Computed values

When FePd2F8 (space group C2/m) is calculated with r²SCAN+U (remark: metallic, and in good metals electrons carry most of the heat), the ratio of bulk to shear moduli (K/G) is 2.37, the longitudinal speed of sound is 4.11 km s⁻¹, the shear sound velocity is 2.14 km s⁻¹, the mean sound speed is 2.39 km s⁻¹, the Debye temperature is 304 K and the minimal lattice thermal conductivity (k_min) is 0.85 W/m-K.
We ran r²SCAN + SOC on C19H14FN3O3 (space group P-1) and found that its valence-band spin splitting is 0.00 meV, its k-linear spin-splitting coefficient of the valence band is 0.00 eV Å, its conduction-electron spin splitting is 0.00 meV and its spin-splitting coefficient α for conduction electrons is 0.00 eV Å.
When Rb2La2IrO7 (space group R-3c) is calculated with r²SCAN shifted to the HSE06 gap, the theoretical absorption onset energy minus bandgap is 0.07 eV, the photon energy at which the direct absorption coefficient reaches 10 μm⁻¹ is 2.42 eV, the 589 nm absorption coefficient due to k-conserving transitions is 0.00 per μm and the limiting efficiency of a 0.5-micrometre-thick solar cell based on the direct absorption spectrum is 16.2 %.
We ran r²SCAN+rVV10 on Ba2MnInSe5 (space group Cmc21) and found that its 5p orbital population per In atom (occupied states) is 1.6, its 4p orbital population per Se atom (occupied states) is 5.0 and its mean energy of the filled selenium 4p states measured from the Fermi level is -1.89 eV.
We ran r2SCAN on V5Si3 (pentavanadium trisilicide) (space group I4/mcm) and found that its optical absorption per unit volume of a small spherical particle in water between 400 and 700 nm is 14 μm²/μm³ and its optical absorption per unit volume of a small spherical particle in water between 700 and 1350 nm is 4.9 μm²/μm³.
We ran r2SCAN on Sr3Pd7Si2 (space group R-3m) and found that its R(450 nm) is 46 %, its R(550 nm) is 55 %, its R(633 nm) is 57 % and its R(650 nm) is 57 %.
We ran r2SCAN on Co4GeB (space group Pnma) and found that its 3d orbital population per Co atom (occupied states) is 7.8, its mean energy of the filled cobalt 3d states measured from the Fermi level is -2.51 eV, its 4s orbital population per Ge atom (occupied states) is 1.4, its mean energy of the filled germanium 4s states measured from the Fermi level is -9.98 eV, its 4p orbital population per Ge atom (occupied states) is 3.1 and its mean energy of the filled germanium 4p states measured from the Fermi level is -4.74 eV.
We ran r²SCAN + SOC on Tl4Sb2O5 (space group Cm) and found that its valence-band spin splitting is 5 meV, its k-linear spin-splitting coefficient of the valence band is 0.10 eV Å, its conduction-electron spin splitting is 0.00 meV and its spin-splitting coefficient α for conduction electrons is 0.08 eV Å.
We ran r2SCAN on LiTlTcF6 (space group P-31c) and found that its minimum Tc–F interatomic distance is 1.94 angstrom, its minimum Li–F interatomic distance is 2.04 angstrom and its minimum Tl–F interatomic distance is 2.77 angstrom.
We ran r²SCAN+U on RbCr(C2O4)2·2H2O (space group C2/m) and found that its magnetic moment on the chromium atom is 2.44 μ_B.
When NbVMo (space group I4mm) is calculated with r2SCAN, the stiffness matrix element C11 is 332 GPa, the stiffness matrix element C12 is 144 GPa, the stiffness matrix element C13 is 147 GPa, the stiffness matrix element C33 is 318 GPa, the stiffness matrix element C44 is 14.9 GPa and the stiffness matrix element C66 is 15.9 GPa.
When Na4CaSi2Te6 (space group C2) is calculated with r²SCAN+rVV10, the theoretical E_gap is 2.28 eV.
We ran r2SCAN on Ca2MgMoO6 (space group P21/c) and found that its pressure coefficient of the band gap dE_g/dP is 11.3 meV/GPa, its theoretical bandgap volume deformation potential αV is -1.67 eV, its theoretical hydrostatic deformation potential of the lowest direct gap (dE/d ln V) is -0.91 eV and its bulk modulus under hydrostatic loading is 149 GPa.
When Zn2Si2SbAs3 (space group C2) is calculated with r²SCAN shifted to the HSE06 gap, the RI (λ = 589 nm, ⊥ ab plane) is 3.94, the refractive index nb at 589 nm is 4.03 and the refractive index for 589 nm light polarised parallel to the a-axis is 4.20.
We ran r²SCAN+U shifted to the HSE06 gap on CdV2O4 (space group I41/a) and found that its photon energy at which the direct absorption coefficient reaches 1 μm⁻¹ is 2.98 eV, its theoretical absorption onset energy minus bandgap is 0.20 eV, its photon energy at which the direct absorption coefficient reaches 10 μm⁻¹ is 3.15 eV, its 589 nm absorption coefficient due to k-conserving transitions is 0.00 per μm and its limiting efficiency of a 0.5-micrometre-thick solar cell based on the direct absorption spectrum is 4.5 %.
When HfZr5In3 (space group P63/mcm) is calculated with r2SCAN, the theoretical E_gap with SO coupling is 0.00 eV.
We ran r2SCAN on MnCo4Sn6 (space group Cm) and found that its theoretical E_gap is 0.00 eV.
We ran r²SCAN+rVV10 on RbLiMgPo2 (space group I-4m2) and found that its hull distance is 0.0 meV/atom, its atomization energy per atom is 2.86 eV atom⁻¹, its crystal density is 5.29 g/cm3 and its heat of formation with spin-orbit effects included is -0.936 eV atom⁻¹.
When VAl13 (space group C2/m) is calculated with r2SCAN, the bulk elastic modulus is 95 GPa.
When Sr3Al4Si2 (space group C2/m) is calculated with r2SCAN, the bulk elastic modulus is 51 GPa.
We ran r²SCAN+rVV10 on Ba2Sc2Sb2As (space group I4/mmm) and found that its Drude plasma energy ħΩ_p is 1.97 eV, its vF,rms is 2.26 ×10⁵ m/s, its product of resistivity and mean free path is 34.4 ×10⁻¹⁶ Ω m², its ωp,min is 1.23 eV, its max. plasma freq. is 2.25 eV and its ρ × λ (best axis) is 28.0 ×10⁻¹⁶ Ω m².
When MgSnMoO6 (space group P42nm) is calculated with r2SCAN, the minimum Mo–O interatomic distance is 1.89 angstrom, the minimum Sn–O interatomic distance is 2.05 angstrom and the minimum Mg–O interatomic distance is 2.08 angstrom.
When Pb3Ga10GeO20 (space group C2/m) is calculated with r2SCAN, the volume is 13.0 Å³/atom. When Pb3Ga10GeO20 (C2/m) is measured, the volume is 12.95 Å³/atom (diffraction).
We ran r2SCAN on Cu2ZnSiTe2Se2 (space group Fmm2) and found that its bulk elastic modulus is 62 GPa.
We ran r2SCAN on MgNi4P2 (space group R-3m) and found that its mean Mg Bader volume is 5.9 Å³, its mean Ni Bader volume is 12.3 Å³ and its mean P Bader volume is 16.3 Å³.
When Ni6Ge2Sb (space group P-62m) is calculated with r2SCAN, the theoretical E_gap with SO coupling is 0.00 eV.
We ran r2SCAN on La4RuZn (space group C2/c) and found that its interband part of Im ε(ω) at a photon energy of 0.5 eV is 62, its interband part of Im ε(ω) at a photon energy of 0.75 eV is 46, its interband part of Im ε(ω) at a photon energy of 1 eV is 34, its interband part of Im ε(ω) at a photon energy of 1.25 eV is 26, its interband part of Im ε(ω) at a photon energy of 1.5 eV is 19 and its interband part of Im ε(ω) at a photon energy of 2 eV is 18.
We ran r2SCAN on Sr2Bi2O7 (space group Imma) and found that its pressure coefficient of the band gap dE_g/dP is 36.9 meV/GPa, its theoretical bandgap volume deformation potential αV is -4.33 eV, its theoretical hydrostatic deformation potential of the lowest direct gap (dE/d ln V) is -5.06 eV and its bulk modulus under hydrostatic loading is 117 GPa.
We ran r2SCAN on Cu3Ag (space group P-1) and found that its R(450 nm) is 56 %, its R(550 nm) is 67 %, its R(633 nm) is 75 % and its R(650 nm) is 79 %.
When Sr2CoWO6 (strontium cobalt tungstate) (space group C2/m) is calculated with r²SCAN+U, the energy offset ΔE to the next same-spin valence band is 0.05 eV.
We ran r2SCAN on Sr2AlRhO6 (space group Fm-3m) and found that its volume is 11.4 Å³/atom.
We ran r²SCAN shifted to the HSE06 gap on Ca2PtO4 (space group Pbam) and found that its photon energy at which the direct absorption coefficient reaches 1 μm⁻¹ is 3.20 eV, its theoretical absorption onset energy minus bandgap is 0.39 eV, its photon energy at which the direct absorption coefficient reaches 10 μm⁻¹ is 4.91 eV, its 589 nm absorption coefficient due to k-conserving transitions is 0.00 per μm and its limiting efficiency of a 0.5-micrometre-thick solar cell based on the direct absorption spectrum is 2.3 %.